Computed values

With MACE-MPA-0 (machine-learned potential), we obtain for MnCo3Ga4 in P4/mmm a volume of 12.4 Å³/atom.

Calculations on TiSi4C5 in I-4, tetragonal (+1.2% biaxial strain in the (001) plane) with PBEsol+DMFT yield a largest lasting moment of a d shell in the paramagnet of 0.031 μB and a largest instantaneous moment of a d shell of 1.406 μB.

Calculations on Ni3S in Cmcm, orthorhombic (+3% biaxial strain in the (001) plane) with PET-OMat-S (machine-learned potential) yield a volume of 11.9 Å³/atom.

Calculations on Ir2CuAl4 in R-3m, rhombohedral (+0.75% shear strain between [1-100] and [11-20]) with GGA-PBEsol yield a density of states within about 0.2 eV of the Fermi level of 0.256 states/eV per atom, an energy relative to the unstrained cell of 0.197 meV/atom and a shear stress of 0.582 GPa.

With HISS, we obtain for Ba2CdIn2O6 in C2/m, monoclinic (remark: without LO-TO splitting) a highest zone-center phonon of 711 cm-1.

With PET-OMat-S (machine-learned potential), we obtain for Ba2CoIn in R3m, rhombohedral a lowest optical phonon at the zone centre (negative if imaginary) of 45.86 cm⁻¹.

Calculations on HgMg4S2Te3 in R3m with HISS yield a calculated smallest direct gap of 1.457 eV.

Calculations on YLu3O8 in Cm, monoclinic with r²SCAN yield a mean distance from Y to its 7 nearest neighbours of 2.311 Å and a mean distance from Lu to its 7 nearest neighbours of 2.282 Å.

With r²SCAN, we obtain for CaIn2PbI3Br3 in P1, triclinic a volume of 40.8 Å³/atom.

Calculations on Li2CrOF5 in Cm, monoclinic with PET-OMat-S (machine-learned potential) yield a volume of 11.8 Å³/atom.

Calculations on InGa2Al3Sb6 in P3m1, trigonal with GGA-PBEsol yield a bulk modulus of 50 GPa.

With r²SCAN, we obtain for Y5SbP4 in Immm, orthorhombic (+6.75% shear strain between [010] and [001]) a mean distance to the nearest neighbour of 2.842 Å, a shortest distance from P to its first shell of neighbours of 2.801 Å and a longest distance from P to its first shell of neighbours of 2.946 Å.

Calculations on ReFe2Ni in P4/mmm (at 2.5 GPa) with SOGGA (remark: doubtful: it relaxed to a cell whose proportions differ from the given one's by over 8%) yield a density of states within about 0.2 eV of the Fermi level of 0.983 states/eV per atom, a mean Fermi velocity of 2.642 10⁵ m/s, a spin polarisation near the Fermi level of 13.99 % and a largest spin moment on one atom of 0.604 μB.

With GGA-PBEsol, we obtain for Mg5SeTe4 in I-4m2, tetragonal a hole mass (harmonic mean over directions) of 0.457 m_e, a shear modulus (Hill average) of 12.11 GPa, a Young's modulus (Hill average) of 32.86 GPa, an elastic constant C11 of 58.60 GPa and an elastic constant C12 of 23.79 GPa.

With GGA-PBEsol, we obtain for HfIrGa in F-43m, cubic a lowest optical phonon at the zone centre (negative if imaginary) of 131.6 cm⁻¹.

With r²SCAN, we obtain for ScGaAu2O6 in P2/m, monoclinic a lowest optical phonon at the zone centre (negative if imaginary) of 43.03 cm⁻¹, a mean electronic relative permittivity of 6.141 and a long-wavelength refractive index (mean over directions) of 2.478.

Calculations on CsAlBiH in P3m1, trigonal with HSE yield an electron effective mass of 0.08 m_e.

Calculations on YTi2N3 in I4/mmm, tetragonal (on the lattice of YZr2N3) with GGA-PBEsol yield a lowest optical phonon at the zone centre (negative if imaginary) of -98.84 cm⁻¹.

With HISS, we obtain for Sr2MgZn in P4/mmm a lowest optical phonon at the zone centre (negative if imaginary) of 75.96 cm⁻¹.

Calculations on Mg2Cd3Se2Te3 in Imm2, orthorhombic (at 8 GPa) with r²SCAN (remark: without LO-TO splitting) yield a highest zone-center phonon of 346 cm-1.

With HSE03+SOC, we obtain for HfV3CN2 in Imm2, orthorhombic a calculated band gap of 0.00 eV.

With r²SCAN, we obtain for Al2O3 in P63/mmc (remark: without LO-TO splitting) a highest zone-center phonon of 858 cm-1. Experimentally, Al2O3 (corundum, R-3c) has a highest zone-centre phonon of 751 cm⁻¹ (ceramic, Raman backscattering).

Calculations on Cs3F2Br in P-3m1, trigonal with GGA-PBEsol yield a bulk modulus of 20 GPa.

With LDA, we obtain for 3R-MoTe2 (-1.5% biaxial strain in the (0001) plane) an energy relative to the unstrained cell of 5.675 meV/atom and a mean in-plane stress, positive in tension of -2.498 GPa.

With RPA@r²SCAN, we obtain for ScCoH6 in R-3m a formation energy of -0.14 eV/atom.

With r²SCAN, we obtain for Mg2AuGaSe4 in I-42m, tetragonal (at 2 GPa) (remark: without LO-TO splitting) a highest zone-center phonon of 301 cm-1.

With PET-OMat-S (machine-learned potential), we obtain for Ag4Ti2S2Te3Se in P1, triclinic a bulk modulus of 39 GPa.

With HSE, we obtain for KTl2InBr4 in P2/m, monoclinic a calculated band gap of 2.49 eV.

With r²SCAN, we obtain for Mo3N in R-3c, rhombohedral a formation energy of -0.21 eV/atom.

With HSE, we obtain for Al3P2As in P3m1, trigonal (at 3 GPa) a calculated band gap of 1.98 eV.

Calculations on NaCu3SSe in P3m1 with GGA-PBEsol yield a formation energy of -0.33 eV/atom.

With rVV10, we obtain for CuC2As3 in Cmcm, orthorhombic (remark: without LO-TO splitting) a highest zone-center phonon of 900 cm-1.